{"compound": "FeCsSe2", "space_group": "C2/c", "method": "r2SCAN+rVV10", "volume per atom [Å^3/atom]": 30.9}
{"compound": "beta-silicon nitride(11-20) slab", "system": "another cut", "method": "r²SCAN", "γ_surf [J/m^2]": 3.45, "measured": "Si3N4 (phase not stated): mean surface energy = 1.8 J/m² (clean powder)"}
{"compound": "IrYLaO5", "space_group": "C2/m", "method": "r2SCAN+rVV10", "remark": "the magnetic order is undecided", "net spin moment [μ_B/atom]": 0.00}
{"compound": "Ga2Si2O7", "space_group": "P-1", "method": "r²SCAN", "elastic shear modulus [GPa]": 72.3, "Young's modulus E [GPa]": 185}
{"compound": "NiZn3Te5", "space_group": "P3", "system": "no spin", "method": "r2SCAN+rVV10", "mass density [g/cc]": 6.19, "cohesive energy [eV atom⁻¹]": 2.88, "Fermi-level density of states [per eV per atom]": 0.187}
{"compound": "Fe3MnV4(101) slab", "space_group": "P4/mmm", "method": "r²SCAN", "γ_surf [J/m^2]": 2.71}
{"compound": "zinc cyanamide", "space_group": "Cmc21", "method": "r2SCAN+rVV10", "theoretical band gap [eV]": 3.34, "measured": "ZnCN2 (I-42d): band gap = 4.32 eV (indirect gap)"}
{"compound": "WN", "space_group": "Pnma", "method": "r²SCAN", "net spin moment [μ_B/atom]": 0.00}
{"compound": "Sr2FeAuS4", "space_group": "P4/mmm", "method": "r²SCAN", "mass density [g/cc]": 5.03, "E_hull (compound itself excluded from the hull) [meV per atom]": 197, "cohesive energy [eV atom⁻¹]": 4.17, "Fermi-level density of states [per eV per atom]": 0.14}
{"compound": "Cu2VS2", "space_group": "P63/mmc", "method": "r2SCAN+rVV10", "volume per atom [Å^3/atom]": 13.9}
{"compound": "cadmium polonide", "space_group": "F-43m", "method": "r²SCAN", "volume per atom [Å^3/atom]": 38.5, "measured": "volume = 37.01 Å³/atom (diffraction)"}
{"compound": "calcium metasilicate(10-10) slab", "space_group": "R-3", "method": "r²SCAN", "γ_surf [J/m^2]": 1.22}
{"compound": "AlNi4Si3", "space_group": "P-6m2", "method": "r²SCAN", "mass density [g/cc]": 6.11, "E_hull (compound itself excluded from the hull) [meV per atom]": 63, "cohesive energy [eV atom⁻¹]": 4.99, "Fermi-level density of states [per eV per atom]": 0.22}
{"compound": "NbZrF6", "space_group": "Fm-3m", "method": "r²SCAN", "net spin moment [μ_B/atom]": 0.00}
{"compound": "strontium peroxide", "space_group": "Immm", "method": "HSE", "theoretical band gap [eV]": 4.25}
{"compound": "Fe2PdAg", "space_group": "P4/mmm", "method": "r²SCAN", "remark": "the magnetic order is undecided", "net spin moment [μ_B/atom]": 1.50}
{"compound": "Ag4Ca3Si3", "space_group": "Cm", "method": "r²SCAN", "volume per atom [Å^3/atom]": 21.7}
{"compound": "SrTiC", "space_group": "Cmme", "method": "r²SCAN", "volume per atom [Å^3/atom]": 26.2}
{"compound": "W6Mg3ScSi8", "space_group": "P1", "method": "GGA-PBEsol", "formation energy per atom [eV atom⁻¹]": -0.30}
{"compound": "LiAlSe2O8", "space_group": "C2", "method": "r²SCAN", "mass density [g/cc]": 2.78, "E_hull (compound itself excluded from the hull) [meV per atom]": 53, "cohesive energy [eV atom⁻¹]": 4.16}
{"compound": "Pd4AgNa7Te8", "space_group": "Pmn21", "method": "r²SCAN", "formation energy per atom [eV atom⁻¹]": -0.72}
{"compound": "NiBiO2F", "space_group": "P4mm", "method": "r2SCAN+rVV10", "elastic shear modulus [GPa]": 40, "Young's modulus E [GPa]": 106}
{"compound": "Cu3B7O13", "space_group": "F-43c", "method": "r2SCAN+U", "formation energy per atom [eV atom⁻¹]": -2.20}
{"compound": "MnPbGeO4", "space_group": "Pnma", "method": "r2SCAN+U+rVV10", "volume per atom [Å^3/atom]": 14.7}